First-principles data

In experiments on CsH (Fm-3m), the formation enthalpy is -54 kJ/mol (cubic, 298 K). r2SCAN+rVV10 predicts that rock salt cesium hydride has a formation energy of -0.3 eV per atom. DFT-r2SCAN gives K<sub>2</sub>CdI<sub>4</sub> (P2<sub>1</sub>) a formation energy of -1.3 eV per atom. DFT-r2SCAN predicts that VH (vanadium monohydride) (I-4m2) has a formation energy of -0.3 eV per atom. DFT (LDA) gives AlHSe (P3m1) a formation energy of -0.5 eV per atom. Experiment gives YOCl (P4/nmm) a formation enthalpy of -1005 kJ/mol (powder, 298 K, solution calorimetry in 4 N HCl). DFT-HSE06 predicts that tetragonal yttrium oxychloride has a formation energy of -3.2 eV per atom. DFT-r2SCAN predicts that BaIr<sub>2</sub>Al<sub>9</sub> (P6/mmm) has a formation energy of -0.6 eV per atom. DFT-r2SCAN predicts that TiNbNi<sub>2</sub>P<sub>16</sub> (P312) has a formation energy of -0.4 eV per atom. DFT-r2SCAN gives Ba2YTiO5(OH) (Cm) a formation energy of -3.1 eV per atom. r2SCAN+rVV10 predicts that ThSe2Cl2 (C2/m) has a formation energy of -1.9 eV per atom. r2SCAN+rVV10 predicts that PbBrCl<sub>3</sub> (P2<sub>1</sub>/c) has a formation energy of -0.9 eV per atom. r2SCAN+U predicts that LiScMo<sub>3</sub>O<sub>8</sub> (P3m1) has a formation energy of -2.4 eV per atom. r2SCAN+D4 gives GaAsH<sub>2</sub>Cl<sub>2</sub> (Pmmn) a formation energy of -0.6 eV per atom. Experimentally, CuS (covellite, P63/mmc) has a formation enthalpy of -53.1 kJ/mol (298.15 K). DFT-r2SCAN gives CuS (copper(II) sulfide) (P-6m2) a formation energy of -0.3 eV per atom. DFT-r2SCAN predicts that NaB2AsO6 (Fdd2) has a formation energy of -2.0 eV per atom. DFT-r2SCAN gives BiTiSbO<sub>6</sub> (P312) a formation energy of -2.1 eV per atom. r2SCAN+rVV10 gives Tl<sub>3</sub>PO<sub>3</sub>S (R-3) a formation energy of -1.3 eV per atom. DFT-r2SCAN predicts that NaIr(HF<sub>2</sub>)<sub>2</sub>F<sub>2</sub> (C2/m) has a formation energy of -1.8 eV per atom. DFT-PBEsol predicts that Hf<sub>2</sub>GeP (P6<sub>3</sub>/mmc) has a formation energy of -1.0 eV per atom. DFT-PBEsol predicts that ScSiB (I4<sub>1</sub>md) has a formation energy of -0.7 eV per atom. r2SCAN+rVV10 gives Pb<sub>2</sub>HfS<sub>4</sub> (Cmce) a formation energy of -1.1 eV per atom. DFT-r2SCAN gives NbGeAs (P4/nmm) a formation energy of -0.5 eV per atom. DFT-r2SCAN predicts that K<sub>2</sub>BaPt<sub>3</sub>P<sub>3</sub> (P-6m2) has a formation energy of -0.8 eV per atom. DFT-r2SCAN predicts that Y<sub>2</sub>Mo<sub>3</sub>Sn<sub>4</sub> (Immm) has a formation energy of -0.4 eV per atom. r2SCAN+rVV10 predicts that BeSb<sub>2</sub> (P-4m2) has a formation energy of 0.4 eV per atom. r2SCAN+rVV10 gives CsCeIO<sub>6</sub> (P312) a formation energy of -1.7 eV per atom. r2SCAN+rVV10 predicts that TlInF<sub>6</sub> (R-3) has a formation energy of -2.4 eV per atom. DFT-r2SCAN predicts that Ho<sub>2</sub>O<sub>2</sub>Te (holmium oxytelluride) (I4/mmm) has a formation energy of -3.3 eV per atom. r2SCAN+rVV10 gives CsInSiS<sub>4</sub> (C2) a formation energy of -1.0 eV per atom. DFT-r2SCAN predicts that LiLaSnAs (P4/nmm) has a formation energy of -1.0 eV per atom. DFT-HSE06 predicts that BiHg2BeF7 (Cc) has a formation energy of -2.2 eV per atom. r2SCAN+rVV10 gives Hf<sub>2</sub>NbHS<sub>6</sub> (R3m) a formation energy of -1.4 eV per atom. rev-vdW-DF2 gives KMgRhF<sub>6</sub> (F-43m) a formation energy of -2.6 eV per atom.